Computed values

Q: What does r²SCAN give for cubic Ra2DyBiO6 (Fm-3m) (remark: 4f moments left out)?
A: The net magnetization is 0.0 Bohr magnetons per atom.

Q: What does r²SCAN give for Ti6NbC (P-3m1)?
A: The mean atomic volume is 16 Å³ per atom.

Task: estimate the r²SCAN result for orthorhombic TiCoH3 (Cmcm).
Answer: calculated density 5.33 g/cm^3, atomization energy per atom 3.59 eV per atom and DOS at E_F 0.303 per eV per atom

Task: estimate the r2SCAN+rVV10 result for orthorhombic LuIrSi (Pnma).
Answer: solar absorptance of a flat surface 54 %, plasmonic quality factor −ε_1/ε_2 at 633 nm 0.00, power reflection coefficient at 633 nm 42 % and absolute reflectance anisotropy between polarizations at 633 nm 5 points

Task: estimate the r²SCAN result for rock-salt terbium monoselenide (remark: 4f levels left out).
Answer: theoretical band gap E_g 0.0 eV

Q: What does r²SCAN give for tetragonal SrLaAlO4 (LSAO) (I4mm)?
A: The mean atomic volume is 13 Å³ per atom.

Q: What does r²SCAN give for monoclinic CaCdSi2O6 (C2/c)?
A: The mean atomic volume is 12 Å³ per atom.

Q: What does r2SCAN+rVV10 give for ZnCN2 (I-42d) (remark: without LO-TO splitting)?
A: The highest phonon wavenumber at q = 0 (without LO–TO splitting) is 2110 cm⁻¹.

Q: What does HSE06 give for trigonal ZnGe2As2S2 (P-3m1)?
A: The theoretical direct gap E_g^dir is 2.03 eV.

Task: estimate the PBEsol result for cubic CaTaN2 (Fd-3m).
Answer: net magnetization 0.0 Bohr magnetons per atom

Q: What does r²SCAN give for orthorhombic Ra2SrI6 (Immm)?
A: The optical permittivity ε_opt is 3.53.

Task: estimate the r²SCAN result for CuPd3O3 (Pm-3m).
Answer: mean atomic volume 12 Å³ per atom

Task: estimate the evGW0 result for triclinic BaP2O6 (barium metaphosphate) (P1).
Answer: theoretical band gap E_g 9.2 eV

Task: estimate the HSE06 result for monoclinic Pb3In2Se6 (C2/m).
Answer: theoretical band gap E_g 0.4 eV

Task: estimate the r²SCAN result for rhombohedral TiMoC2 (R3m).
Answer: theoretical band gap E_g 0.0 eV

Q: What does r2SCAN with independent particles and HSE06's gap, at long wavelengths give for monoclinic SbBO3 (P21) (gap: HSE06, wavelength: 589, thickness: 500)?
A: The n(0) (IPA) is 1.92 and the IPA birefringence Δn(0) in the static limit is 0.193.

Q: What does derived from G₀W₀@r2SCAN give for La2TiO4S (Imm2)?
A: The theoretical QP gap at the G0W0 level is 4.67 eV.

Q: What does r²SCAN give for tetragonal FeRhAl2 (I4/mmm)?
A: The formation energy is -0.7 eV per atom.

Q: What does PBEsol give for marcasite-type OsP2 (Pnnm) (temperature: 300)?
A: The phonon thermal conductivity κ_ph in the best heat-conducting direction at 300 K (Boltzmann transport, PBEsol functional) is 46.65 W/m·K, the smallest principal value of the PBEsol lattice thermal conductivity tensor at 300 K is 41.90 W/m·K, the lattice thermal conductivity anisotropy ratio (max/min) at 300 K in PBEsol is 1.1, the average κ_L at 300 K without isotope scattering (PBEsol, phonon BTE) is 44.81 W/m·K, the average phonon linewidth-to-frequency ratio at 300 K from the Boltzmann transport equation with PBEsol is 0.5 % and the ratio of off-diagonal to total phonon thermal conductivity at 300 K in a PBEsol BTE calculation is 0.0 %.

Task: estimate the r2SCAN+D4 result for NSF3 (P63mc).
Answer: calculated density 2.07 g/cm^3 and decomposition energy ΔE_d (compound minus competing phases) 447 meV atom⁻¹

Task: estimate the r2SCAN+rVV10 result for tetragonal ZnSb2 (I4122).
Answer: calculated density 6.27 g/cm^3, atomization energy per atom 2.40 eV per atom and DOS at E_F 0.02 per eV per atom

Q: What does r²SCAN give for hexagonal ThSe (thorium monoselenide) (P63/mmc)?
A: The mean atomic volume is 26 Å³ per atom.
In experiments on ThSe (Fm-3m), the volume is 25.19 Å³/atom (diffraction).

Q: What does r2SCAN+U give for ZnNi2MnO6 (R3)?
A: The max. atomic moment is 2.63 μ_B, the saturation magnetization is 0.00 T and the magnetic energy difference ΔE = E_other − E_FM (lowest-energy other order) is -28 meV per magnetic atom.

Task: estimate the PBEsol result for cubic ThS2 (thorium(IV) sulfide) (Fm-3m).
Answer: isochoric thermal pressure coefficient γ_V at 300 K calculated with PBEsol 2.61 MPa/K

Q: What does r²SCAN give for orthorhombic Ti3CAs (Cmcm)?
A: The width of the hyperbolic energy window is 0.00 eV, the chroma C* is 6, the L* is 75, the a* value is 1, the CIE 1976 colour parameter b* is 6 and the lowest plasma energy E_p over electric-field directions is 2.37 eV.

Task: estimate the r2SCAN+rVV10 result for orthorhombic GaOBr (gallium oxybromide) (Pca21).
Answer: calculated density 4.35 g/cm^3, decomposition energy ΔE_d (compound minus competing phases) 5 meV atom⁻¹ and atomization energy per atom 4.05 eV per atom

Task: estimate the r2SCAN+rVV10, for the best-conducting or the mean polarisation result for tetragonal CaAu6P2 (I4/mmm).
Answer: lowest plasmon energy ħω_p (highest-conductivity or averaged polarization) 13.66 eV

Task: estimate the r²SCAN result for rhombohedral LuCuO2 (R-3m) (temperature: 300).
Answer: four-phonon scattering rate of heat-carrying phonons normalized to their total rate at 300 K (Boltzmann equation, r2SCAN functional) 13 % and mean free path above which phonons carry half of the heat at 300 K (Boltzmann transport, r²SCAN) 171.5 nm

Q: What does HSE06 give for cubic Na3VTe4 (I-43m)?
A: The theoretical direct gap E_g^dir is 0.82 eV.

Task: estimate the HSE06 result for orthorhombic tin(II) selenide (Pnma).
Answer: theoretical direct gap E_g^dir 1.10 eV
As measured, SnSe (Pnma) has a smallest direct gap of 1.07 eV (orthorhombic (GeS-type, Pnma), single crystal, 20 K, photoreflectance).

Q: What does r2SCAN, of the electrons alone, at long wavelengths give for dolomite-type BaSn(BO3)2?
A: The refractive index n is 1.745 and the optical anisotropy Δn is 0.102.

Q: What does r²SCAN give for hexagonal Li2TiH6 (P-62m)?
A: The formation energy is -0.4 eV per atom.